DFT results

## In2AuSb3 [P-3m1]
PBEsol results
B0: 57 GPa

## H₂NiO₂ [P3̄m1], -0.75% biaxial strain parallel to (0001)
LDA+U results
average volume per atom: 7 Å3/atom
lab value: unstrained H2NiO2 (P-3m1): volume = 7.80 Å³/atom (293 K, diffraction)

## TaCoAl₁₀ [R3̄]
PBEsol results
average volume per atom: 15 Å3/atom

## ScGaAl₂O₆ [R3]
SevenNet-0 (machine-learned potential) results
average volume per atom: 10 Å3/atom